When Nb₂Re₃ [C2/m, No. 12] is calculated with RPA@r2SCAN, the formation energy is -0.08 eV per atom.

We ran LDA on FeAlH₆ [R3̄, No. 148] (remark: doubtful: it includes the strain energy of another functional's geometry) and found that its formation energy is 0.04 eV per atom.

When Zr2VRe [R-3m] is calculated with WC (remark: doubtful: it includes the strain energy of another functional's geometry), the formation energy is -0.09 eV per atom.

We ran SevenNet-0 (machine-learned potential) on SrMgIn₂ [Fm3̄m, No. 225] and found that its lowest optical phonon at the zone centre (negative if imaginary) is 57.92 cm⁻¹.

When SrMgCu2Si2 [P-3m1] is calculated with BLYP+SOC (remark: doubtful: it includes the strain energy of another functional's geometry), the formation energy is -0.25 eV per atom.

In experiments on unstrained SrTiO3 (perovskite, I4/mcm), the band gap is 3.26 eV (single crystal, 3 K, optical absorption). We ran HSE06 on tetragonal SrTiO₃ [I4/mcm, No. 140] (+2% uniaxial deformation along [100]) and found that its theoretical band gap is 3.25 eV.

We ran LAK on InBPAs [Pmm2, No. 25] and found that its volume is 19.7 Å³ per atom.

When Pb₂TeCl₂ [R3̄m, No. 166] is calculated with rVV10, the lowest optical phonon at the zone centre (negative if imaginary) is 41.00 cm⁻¹.

We ran PET-OMat-S (machine-learned potential) on Co₃N [P6₃22, No. 182] (remark: without LO-TO splitting) and found that its highest zone-center phonon frequency is 550 cm⁻¹.

We ran optPBE-vdW on SrHfSe₃ [P1̄, No. 2] and found that its volume is 28.6 Å³ per atom.

When LaLuS₂ [R3m, No. 160] is calculated with GGA-PBEsol (remark: doubtful), the mean Fermi velocity is 4.068 10⁵ m/s.

When 4Hb-TaS₂ (biaxially strained by -2.25% in the (112̄0) plane, cell otherwise fixed) is calculated with HSE03, the density of states within about 0.4 eV of the Fermi level is 0.439 states/eV per atom.

We ran PET-OMat-S (machine-learned potential) on La₂Ir₂Ag [Immm, No. 71] and found that its lowest optical phonon at the zone centre (negative if imaginary) is 54.89 cm⁻¹.

When In₄Al₂As₃Sb₃ [P3m1, No. 156] is calculated with PET-MAD-S 1.6 (machine-learned potential), the bulk modulus is 52 GPa.

When CaPdAu [Imma, No. 74] is calculated with PET-OMat-S (machine-learned potential) (remark: without LO-TO splitting), the highest zone-center phonon frequency is 212 cm⁻¹.

We ran GGA-PBEsol on MgZnO₂ [I4₁/amd, No. 141] (-1.6% uniaxial deformation along [001]) and found that its volume is 9.5 Å³ per atom.

We ran rVV10 on Mo₂ReSSe₅ [Cm, No. 8] and found that its lowest optical phonon at the zone centre (negative if imaginary) is 56.19 cm⁻¹.

Experimentally, unstrained ZnSe (cubic, F-43m) has a static permittivity of 9.25 (constant stress). When ZnSe [P6₃mc, No. 186] (constrained to the ZnS lattice) is calculated with GGA-PBEsol, the static dielectric constant is 8.8.

When Ti2RuMoC4 [P2/m] is calculated with PET-MAD-S 1.6 (machine-learned potential), the shear modulus (Hill average) is 154.9 GPa, the Young's modulus (Hill average) is 390.9 GPa, the Poisson's ratio (Hill average) is 0.262, the longitudinal speed of sound in a polycrystal is 8.259 km/s, the transverse speed of sound in a polycrystal is 4.692 km/s and the elastic Debye temperature is 719.5 K.

We ran r²SCAN on tolovkite (IrSbS) [P2₁3, No. 198] (remark: without LO-TO splitting) and found that its highest zone-center phonon frequency is 358 cm⁻¹.

We ran PET-OMat-S (machine-learned potential) on Li2AlCoO4 [P2/m] and found that its bulk modulus is 135 GPa.

In the lab, NiCu2Zn (P4/mmm) shows a volume of 12.01 Å³/atom (diffraction). We ran LAK on NiCu2Zn [Fm-3m] and found that its volume is 12.3 Å³ per atom.

We ran r2SCAN-L on PtCd₂ [Fm3̄m, No. 225] (remark: doubtful) and found that its density of states within about 0.4 eV of the Fermi level is 0.351 states/eV per atom.

When Ba₃SrLi₃AgAs₄ [Cm, No. 8] is calculated with r²SCAN, the volume is 26.6 Å³ per atom.

When CsYCdI6 [P312] is calculated with r²SCAN, the lowest optical phonon at the zone centre (negative if imaginary) is 26.70 cm⁻¹, the mean electronic relative permittivity is 3.323, the long-wavelength refractive index (mean over directions) is 1.823 and the birefringence (extraordinary less ordinary index) is -0.186.

We ran GGA-PBEsol on Ba₃SrGa₄Si₄ [P6̄m2, No. 187] and found that its density of states within about 0.4 eV of the Fermi level is 0.457 states/eV per atom.

When Hg5MnSe2Te4 [P3m1] is calculated with MACE-MPA-0 (machine-learned potential) (remark: not the ground state), the volume is 34.4 Å³ per atom.

When In₂Ga₄AlP₇ [Imm2, No. 44] (+2% uniaxial deformation along [100]) is calculated with GGA-PBEsol, the volume is 21.8 Å³ per atom.

We ran HISS on Mg₆HgSe₃Te₄ [R3m, No. 160] and found that its theoretical smallest direct gap is 1.919 eV and its hole mass (harmonic mean over directions) is 0.306 m_e.

We ran r²SCAN on MgYAuGa [F4̄3m, No. 216] (+1% uniaxial deformation along [110]) and found that its volume is 20.4 Å³ per atom.

When Sc2TiO5 [Cmcm] is calculated with r²SCAN, the mean electron effective mass is 3.32 electron masses.

We ran r²SCAN on SnSi₅ [Cmc2₁, No. 36] and found that its mean electron effective mass is 0.26 electron masses.